First-principles data

Gd$_2$W$_3$O$_{12}$ in Pbcn, No. 60 / r2SCAN meta-GGA (remark: the magnetic order is undecided) / largest atomic magnetic moment: 6.86 Bohr magnetons / magnetisation μ$_{0M}$: 0.00 T / energetic preference for ferromagnetism over the lowest-lying alternative ordering: 0.0 meV per magnetic atom
CsNa2Mo3O6 in P-3m1 / r²SCAN+U / largest atomic magnetic moment: 1.81 Bohr magnetons / magnetisation μ$_{0M}$: 0.00 T / energetic preference for ferromagnetism over the lowest-lying alternative ordering: -48.9 meV per magnetic atom
Fe3GaSn2 in P6/mmm / r2SCAN meta-GGA / largest atomic magnetic moment: 2.47 Bohr magnetons / magnetisation μ$_{0M}$: 0.00 T / modulus of the electron spin polarization P(E$_F$): 0.00 % / energetic preference for ferromagnetism over the lowest-lying alternative ordering: -15 meV per magnetic atom
PaMn2 in I4/mmm / r2SCAN meta-GGA / largest atomic magnetic moment: 3.60 Bohr magnetons / magnetisation μ$_{0M}$: 0.00 T / modulus of the electron spin polarization P(E$_F$): 0.00 % / energetic preference for ferromagnetism over the lowest-lying alternative ordering: -150 meV per magnetic atom
Fe$_8$Co$_3$Pt in I4/mmm, No. 139 / r2SCAN meta-GGA / largest atomic magnetic moment: 3.09 Bohr magnetons / magnetisation μ$_{0M}$: 2.32 T / modulus of the electron spin polarization P(E$_F$): 11 % / energetic preference for ferromagnetism over the lowest-lying alternative ordering: 83 meV per magnetic atom
La2FeRhO6 in P21/c / r2SCAN meta-GGA / largest atomic magnetic moment: 3.78 Bohr magnetons / magnetisation μ$_{0M}$: 0.00 T / energetic preference for ferromagnetism over the lowest-lying alternative ordering: -28 meV per magnetic atom
Cs$_3$MoO$_4$ in Pnma, No. 62 / r²SCAN+U / largest atomic magnetic moment: 0.41 Bohr magnetons / magnetisation μ$_{0M}$: 0.00 T / energetic preference for ferromagnetism over the lowest-lying alternative ordering: -1 meV per magnetic atom
Mg$_3$VS$_4$ in P6$_3$/mmc, No. 194 / r²SCAN+rVV10 / largest atomic magnetic moment: 2.35 Bohr magnetons / magnetisation μ$_{0M}$: 0.00 T / energetic preference for ferromagnetism over the lowest-lying alternative ordering: -186 meV per magnetic atom
NaNi$_2$O$_4$ in Imma, No. 74 / r²SCAN+U / largest atomic magnetic moment: 1.05 Bohr magnetons / magnetisation μ$_{0M}$: 0.16 T / energetic preference for ferromagnetism over the lowest-lying alternative ordering: 5 meV per magnetic atom
CrVO2ClF in I4/m / r²SCAN+U / largest atomic magnetic moment: 2.43 Bohr magnetons / magnetisation μ$_{0M}$: 0.00 T / energetic preference for ferromagnetism over the lowest-lying alternative ordering: -1 meV per magnetic atom
Mg$_2$FeF$_6$ in P4$_2$/mnm, No. 136 / r²SCAN+U (remark: the magnetic order is undecided) / largest atomic magnetic moment: 3.48 Bohr magnetons / magnetisation μ$_{0M}$: 0.46 T / energetic preference for ferromagnetism over the lowest-lying alternative ordering: 0.0 meV per magnetic atom
Cr$_4$Ti$_5$GeO$_{18}$ in P1, No. 1 / r²SCAN+U (remark: the magnetic order is undecided) / largest atomic magnetic moment: 2.39 Bohr magnetons / magnetisation μ$_{0M}$: 0.25 T / energetic preference for ferromagnetism over the lowest-lying alternative ordering: -6 meV per magnetic atom
MgVSiO$_4$ in Imma, No. 74 / r²SCANh / largest atomic magnetic moment: 2.13 Bohr magnetons / magnetisation μ$_{0M}$: 0.00 T / energetic preference for ferromagnetism over the lowest-lying alternative ordering: -262 meV per magnetic atom
Zr$_3$V$_2$Sn$_3$ in P6$_3$/mcm, No. 193 / r2SCAN meta-GGA / largest atomic magnetic moment: 1.95 Bohr magnetons / magnetisation μ$_{0M}$: 0.00 T / modulus of the electron spin polarization P(E$_F$): 0.00 % / energetic preference for ferromagnetism over the lowest-lying alternative ordering: -249 meV per magnetic atom
LaTi(BO$_3$)$_2$ in P$\bar{1}$, No. 2 / r²SCAN+U (remark: the magnetic order is undecided) / largest atomic magnetic moment: 0.72 Bohr magnetons / magnetisation μ$_{0M}$: 0.10 T / energetic preference for ferromagnetism over the lowest-lying alternative ordering: 0.0 meV per magnetic atom
TiNbMn$_2$Co$_4$ in P4/mmm, No. 123 / r2SCAN meta-GGA / largest atomic magnetic moment: 3.50 Bohr magnetons / magnetisation μ$_{0M}$: 1.25 T / modulus of the electron spin polarization P(E$_F$): 85 % / energetic preference for ferromagnetism over the lowest-lying alternative ordering: 129 meV per magnetic atom
Na4Eu(CN2)3 in Im-3m / r2SCAN meta-GGA (remark: the magnetic order is undecided) / largest atomic magnetic moment: 6.63 Bohr magnetons / magnetisation μ$_{0M}$: 0.41 T / energetic preference for ferromagnetism over the lowest-lying alternative ordering: 0.0 meV per magnetic atom
Ba$_3$Sc$_2$IrO$_9$ in P$\bar{3}$m1, No. 164 / HSE06 hybrid DFT / largest atomic magnetic moment: 1.22 Bohr magnetons / magnetisation μ$_{0M}$: 0.00 T / energetic preference for ferromagnetism over the lowest-lying alternative ordering: -20 meV per magnetic atom
L12 Fe$_3$Ga in Pm$\bar{3}$m, No. 221 / r2SCAN meta-GGA / largest atomic magnetic moment: 2.60 Bohr magnetons / magnetisation μ$_{0M}$: 1.76 T / modulus of the electron spin polarization P(E$_F$): 48 % / energetic preference for ferromagnetism over the lowest-lying alternative ordering: 155 meV per magnetic atom [lab value: Fe3Ga (Fm-3m): ordered moment 2.18 μB (for Fe, 298 K, site D)]
BaYMn$_2$O$_5$ in P4/nmm, No. 129 / r²SCAN+U / largest atomic magnetic moment: 3.88 Bohr magnetons / magnetisation μ$_{0M}$: 0.00 T / modulus of the electron spin polarization P(E$_F$): 0.00 % / energetic preference for ferromagnetism over the lowest-lying alternative ordering: -76 meV per magnetic atom [lab value: ordered moment 2.91 μB (for Mn, powder neutron diffraction), saturation moment per atom 0.1056 μB (powder, magnetization)]
Co4Ni3Cu in P-6m2 / r2SCAN meta-GGA / largest atomic magnetic moment: 2.01 Bohr magnetons / magnetisation μ$_{0M}$: 1.29 T / modulus of the electron spin polarization P(E$_F$): 66 % / energetic preference for ferromagnetism over the lowest-lying alternative ordering: 101 meV per magnetic atom
MnO in I$\bar{4}$m2, No. 119 / r²SCAN+U / largest atomic magnetic moment: 3.99 Bohr magnetons / magnetisation μ$_{0M}$: 0.00 T / energetic preference for ferromagnetism over the lowest-lying alternative ordering: -178.1 meV per magnetic atom [lab value: MnO (rocksalt with rhombohedral distortion below the Neel temperature, Fm-3m): ordered moment 4.892 μB (for Mn)]
Ti2CuC in P63/mmc / r2SCAN meta-GGA (remark: the magnetic order is undecided) / largest atomic magnetic moment: 0.09 Bohr magnetons / magnetisation μ$_{0M}$: 0.11 T / modulus of the electron spin polarization P(E$_F$): 27 % / energetic preference for ferromagnetism over the lowest-lying alternative ordering: 2 meV per magnetic atom
CaN2 in R-3m / vdW-DF3-opt2 / largest atomic magnetic moment: 0.30 Bohr magnetons / magnetisation μ$_{0M}$: 0.00 T / energetic preference for ferromagnetism over the lowest-lying alternative ordering: -50 meV per magnetic atom